First-principles data

AM05+SOC run on ordered BaSr0.5Ca0.5BiBr (space group R3m, No. 160) (remark: doubtful: it includes the strain energy of another functional's geometry) finished: E_mix (ref. BaCaBiBr and BaSrBiBr, both R-3m) = 5.317 meV per atom
r²SCAN run on Pt2MgGa (space group P4/mmm, No. 123) finished: ρ = 13.28 g cm⁻³, average nearest-neighbor distance = 2.684 angstrom, length of lattice vector a = 2.907 angstrom, unit-cell edge length c = 7.163 angstrom, average distance from the Mg site to its 12 nearest neighbors = 2.847 angstrom
CHGNet 0.3.0 (machine-learned potential) run on CsSrH2F (space group P4/mmm, No. 123), under biaxial strain of +3% in the (001) plane, other dimensions fixed finished: strain energy = 5.935 meV per atom, direction-averaged in-plane stress σ_ip (positive for tension) = 1.417 GPa
PET-OMat-S (machine-learned potential) run on BaAgIBr2 (space group C2/m, No. 12) finished: average volume per atom = 38.0 Å3/atom
LDA (VWN) run on AlAgZn (space group P-6m2, No. 187) finished: electronic density of states near the Fermi level (within about 0.2 eV) = 0.407 states/eV per atom
GGA-PBEsol run on K3In2I5 (space group C2/m, No. 12) finished: E_f = -1.19 eV atom⁻¹
r²SCAN run on Ba4AuZn (space group P4/mmm, No. 123) finished: average volume per atom = 42.8 Å3/atom
optB88-vdW run on TiRh3 (space group Pm-3m), -1.5% uniaxial strain along [001] finished: average volume per atom = 14.1 Å3/atom; vs lab value: unstrained TiRh3 (Pm-3m): volume = 13.96 Å³/atom (diffraction)
optPBE-vdW run on MnRh2Ga (space group Fm-3m) finished: average volume per atom = 14.0 Å3/atom
r2SCAN+SOC run on CaLaRh2 (space group P4/mmm, No. 123) (remark: doubtful: it includes the strain energy of another functional's geometry) finished: E_f = -0.53 eV atom⁻¹
AM05 run on AgCo2Al3 (space group P4/mmm) finished: electronic density of states near the Fermi level (within about 0.4 eV) = 0.473 states/eV per atom
rSCAN run on CaYPt2 (space group P4/mmm, No. 123), -1.5% uniaxial strain parallel to [001] finished: electronic density of states near the Fermi level (within about 0.2 eV) = 0.405 states/eV per atom, Fermi-surface average of v_F = 7.387 10⁵ m/s
HSE run on B2Al4P5As (space group P3m1, No. 156), (0001)-plane biaxial strain: +1.5% finished: perpendicular strain ε_⊥ along the (0001) normal = -0.643 %
GGA-PBEsol run on ordered Sc0.25In0.25Al0.5N (space group C2/m, No. 12) finished: lowest ω_opt(Γ) (< 0 if imaginary) = 163.8 1/cm, mean electronic dielectric constant ε_∞ = 7.518, directionally averaged lattice thermal conductivity κ_L at room temperature = 12.66 W/(m·K), Tr(κ_L)/3 at room temperature with zero isotopic mass variance = 12.66 W/(m·K), directionally averaged long-wavelength refractive index = 2.742
optB88-vdW run on HfPt2Ga (space group P63/mmc, No. 194), same cell size and shape as TiPt2Ga finished: electronic density of states near the Fermi level (within about 0.2 eV) = 0.429 states/eV per atom
GGA-PBEsol run on Mg3SSe2 (space group Immm, No. 71) finished: K_0 = 69 GPa
r²SCAN run on Ba2O2Te (space group C2/m, No. 12) finished: hole effective mass m_h* harmonically averaged over directions = 0.661 m₀
PET-OMat-S (machine-learned potential) run on half-Heusler TaIrSn finished: aggregate compressional wave velocity V_P = 4.546 km s⁻¹, aggregate shear-wave velocity V_S = 2.253 km s⁻¹, Debye temperature from elastic constants = 276.7 K
r²SCAN run on BaMg2Zn2 (space group Cmmm, No. 65) finished: average volume per atom = 26.0 Å3/atom
DFT-LDA run on AgY2ScC (space group P4/mmm, No. 123) finished: electronic density of states near the Fermi level (within about 0.2 eV) = 1.094 states/eV per atom
optB86b-vdW run on VMoN (space group P4/nmm, No. 129) finished: average volume per atom = 11.0 Å3/atom
GGA-PBEsol run on GaAl3P2Sb2 (space group P-4m2), +2% uniaxial strain along [001], other dimensions held (remark: without LO-TO splitting) finished: maximum zone-center phonon frequency (no LO-TO splitting) = 393 1/cm
r²SCAN run on Sr2LaNi (space group P4mm, No. 99) finished: electrical resistivity at 300 K = 83.0 μΩ cm
SCAN+rVV10 run on CsSnBr3 (space group I4/mcm, No. 140), same cell size and shape as CsPbBr3 finished: calculated lowest direct band-gap energy E_dir = 0.881 eV
r²SCAN run on LiH (space group R3m, No. 160), (0001)-plane biaxial strain: -1.5% finished: length of lattice vector a = 2.746 angstrom, unit-cell edge length c = 14.58 angstrom, ρ = 0.832 g cm⁻³, average nearest-neighbor distance = 1.977 angstrom, shortest Li–neighbor distance in the first coordination shell = 1.968 angstrom, maximum first-shell bond length around lithium = 2.051 angstrom; vs lab value: unstrained LiH (phase not stated): density = 785.2 kg/m³ (100 K)
r²SCAN run on HfThBr8 (space group I-4m2) finished: lowest ω_opt(Γ) (< 0 if imaginary) = 18.98 1/cm
TASK run on V3S3SeTe2 (space group Cm, No. 8), same cell size and shape as Mo3S3SeTe2 finished: net magnetic moment μ = 0.33 Bohr magnetons per atom
DFT-LDA run on Hf2TaInC (space group P4/mmm) finished: average volume per atom = 16.9 Å3/atom
SG4 run on YScInN3 (space group P3m1, No. 156), (10-10)-plane biaxial strain: -1.5% finished: strain energy = 7.233 meV per atom, direction-averaged in-plane stress σ_ip (positive for tension) = -6.098 GPa
r²SCAN run on SeO2 (space group P212121) finished: average volume per atom = 15.2 Å3/atom; vs lab value: SeO2 (P42/mbc): volume = 14.75 Å³/atom (286 K, diffraction)
HSE run on ordered Cd0.5Hg0.5S (space group P-4m2, No. 115) (remark: without LO-TO splitting) finished: maximum zone-center phonon frequency (no LO-TO splitting) = 284 1/cm
r²SCAN run on RbTl2CO3F (space group P21/m, No. 11) finished: CBM effective mass = 0.88 m₀